Simulation summary

DFT-r2SCAN run on CrAlSi2 in P42/mnm, #136 finished: formation energy = 0.01 eV per atom
DFT-r2SCAN run on Al3AsP2 in P42/mmc, #131 finished: formation energy = -0.50 eV per atom
HSEsol run on cesium tetraiodocadmate (Cs2CdI4) in I-42m, #121 finished: formation energy = -1.27 eV per atom
r²SCAN+rVV10 run on WRe2Ni2 in Cmcm, #63 finished: formation energy = 0.01 eV per atom
r²SCAN+rVV10 run on K3MnFeS4 in P212121 finished: formation energy = -1.25 eV per atom
DFT-PBE run on La2Y4O9 in C2/m, #12 finished: formation energy = -3.48 eV per atom
DFT-r2SCAN run on lanthanum cobaltite (LaCoO3) in P-1, #2 finished: formation energy = -2.55 eV per atom; vs measured: LaCoO3 (R-3c): formation enthalpy = -1232 kJ/mol, or -2.554 eV/atom (powder, 298.15 K, acid solution calorimetry)
DFT-PBE run on MnPtAu2 in I4/mmm, #139 finished: formation energy = -0.13 eV per atom
DFT-r2SCAN run on TlBiO2Cl2 in Pmmn, #59 finished: formation energy = -1.11 eV per atom
r²SCAN+rVV10 run on CrV3O4 in Fmm2 finished: formation energy = -2.11 eV per atom
DFT-PBE run on YHSe in P63/mmc, #194 finished: formation energy = -1.43 eV per atom
DFT-r2SCAN run on CuRhTeSe3 in P-1, #2 finished: formation energy = -0.29 eV per atom
r²SCAN+U run on RbCrHfF7 in Amm2 finished: formation energy = -3.47 eV per atom
DFT-r2SCAN run on Ba3WO6 in P-1 finished: formation energy = -2.91 eV per atom
r²SCAN+U+rVV10 run on Rb2LiFeCl6 in P4/mbm, #127 finished: formation energy = -1.74 eV per atom
DFT-r2SCAN run on Ag5(PO4)Se in P4/nmm finished: formation energy = -0.97 eV per atom